Ba3In2O6 (space group I4/mmm), -0.8% biaxial strain in the (001) plane | SCAN | cell volume per atom: 17.1 Å³ per atom [lab value: unstrained Ba3In2O6 (I4/mmm): volume 17.29 Å³/atom (diffraction)]
Hf4ZrS5Se5 (space group P3m1) | rVV10 (remark: doubtful: the gap is so narrow that the bands may be inverted) | average electron effective mass: 0.64 m₀
CuAlS2 (space group P63/mmc) | DFT-PBEsol | average electron effective mass: 0.36 m₀ [lab value: CuAlS2 (I-42d): electron mass 0.12 m_e (single crystal, exciton reflectivity analysis)]
WMn2 (space group Fd-3m) | DFT (LDA) | calculated bandgap: 0.00 eV